Simulation summary

DFT-r2SCAN gives Cu2ScGaO4 (space group P-3m1) (remark: without LO-TO splitting) a highest zone-center phonon of 753 cm-1.

MACE-MPA-0 (machine-learned potential) predicts that hexagonal As1 Ca4 O3 Rb1 (space group P-6m2, #187) (remark: without LO-TO splitting) has a highest zone-center phonon of 476 cm-1.

rVV10 gives hexagonal Ge2Sb2Te5 (space group P-3m1, #164) (remark: without LO-TO splitting) a highest zone-center phonon of 158 cm-1. Experiment gives Ge2Sb2Te5 (alloy, P-3m1) a highest zone-centre phonon of 173.4 cm⁻¹ (Raman scattering at 633 nm).

PET-MAD-S 1.6 (machine-learned potential) predicts that hexagonal Li2 Pt1 (space group P6/mmm, #191) (remark: without LO-TO splitting) has a highest zone-center phonon of 499 cm-1.